Calculated properties

At the r2SCAN-L level, cubic Cu3VSe4 (copper vanadium selenide) (P-43m) (Cmm2 symmetry before relaxation) (remark: doubtful: it includes the strain energy of another functional's geometry) shows an E_f of -0.5 eV atom⁻¹.

According to optB88-vdW, Mo2Se3Te (P-1) (P-1 order with 46% unlike pairs) (remark: doubtful: it includes the strain energy of another functional's geometry) has an E_f of -0.5 eV atom⁻¹.

According to revTPSS, orthorhombic O3 Pb1 Pt1 (Cmcm) (remark: doubtful: it includes the strain energy of another functional's geometry) has an E_f of -0.7 eV atom⁻¹.

According to SevenNet-0 (machine-learned potential), hexagonal Cu1 La1 Se2 (P63/mmc) has an E_f of -1.1 eV atom⁻¹.

According to GAM, trigonal K2RuCl6 (potassium hexachlororuthenate(IV)) (P-3m1) has an E_f of -1.1 eV atom⁻¹.

At the r2SCAN meta-GGA level, trigonal Al2 C2 Cr3 Mo1 (P3m1) shows an E_f of -0.1 eV atom⁻¹.

According to r2SCAN meta-GGA, hexagonal Co12 Mo2 Ti1 W1 (P-6m2) (remark: doubtful: it includes the strain energy of another functional's geometry) has an E_f of 0.1 eV atom⁻¹.

According to r2SCAN+D3(BJ), AlSe2 (P-3m1) has an E_f of -0.6 eV atom⁻¹.

At the r2SCAN meta-GGA level, La6In2N (Fm-3m) shows an E_f of -0.7 eV atom⁻¹.

At the DFT (PBEsol) level, hexagonal Cu1 Ga3 Ni1 Pd1 Y3 (P-6) shows an E_f of -0.7 eV atom⁻¹.

According to MS1, monoclinic F8 In1 Na2 Ni1 (P2/m) (remark: doubtful: it includes the strain energy of another functional's geometry) has an E_f of -2.4 eV atom⁻¹.

According to vdW-DF2, In2SbTe3 (P-3m1) (remark: doubtful: it includes the strain energy of another functional's geometry) has an E_f of -0.1 eV atom⁻¹.

Measurements on WSi2 (I4/mmm) find a formation enthalpy of -91.8 kJ/mol. At the optB88-vdW level, orthorhombic WSi2 (tungsten disilicide) (Pnma) (remark: doubtful: it includes the strain energy of another functional's geometry) shows an E_f of -0.2 eV atom⁻¹.

At the DFT (PBEsol) level, orthorhombic Fe7 Ni1 (Cmmm) shows an E_f of 0.0 eV atom⁻¹.

Experimentally, Cu2ZnSnS4 (I-4) has a formation enthalpy of -468 kJ/mol (at 298 K, by reaction calorimetry from simple sulphides). At the optB88-vdW level, Cu2ZnSnS4 (Pmn21) (remark: doubtful: it includes the strain energy of another functional's geometry) shows an E_f of -0.6 eV atom⁻¹.

According to r2SCAN+rVV10, trigonal S2 Se4 Sn2 Ti1 (P-3m1) has an E_f of -0.8 eV atom⁻¹.

At the vdW-DF-C09 level, cubic Ni2 Sb1 Ti1 (Fm-3m) (remark: doubtful: it includes the strain energy of another functional's geometry) shows an E_f of -0.3 eV atom⁻¹.

At the optB88-vdW level, rhombohedral ordered Hg0.5Zn0.5S0.5Te0.5 (R3m) shows an E_f of -0.4 eV atom⁻¹.

At the DFT (PBEsol) level, Co4AgRu5 (P4/mmm) shows an E_f of 0.3 eV atom⁻¹.

According to r2SCAN+SOC, trigonal Al1 As2 N2 Sb3 (P3m1) has an E_f of 0.0 eV atom⁻¹.

According to r2SCAN meta-GGA, Mg2CoCuN2 (Pmmm) (remark: doubtful: two programs disagree under PBEsol) has an E_f of -0.4 eV atom⁻¹.

At the HSE06 hybrid DFT level, CaGe3Te4 (Pm) shows an E_f of -0.5 eV atom⁻¹.

At the HSE06 hybrid DFT level, LaLiF4 (P4/mmm) shows an E_f of -3.8 eV atom⁻¹.

At the HSE06 hybrid DFT level, SrLiSeF (P4/nmm) shows an E_f of -2.6 eV atom⁻¹.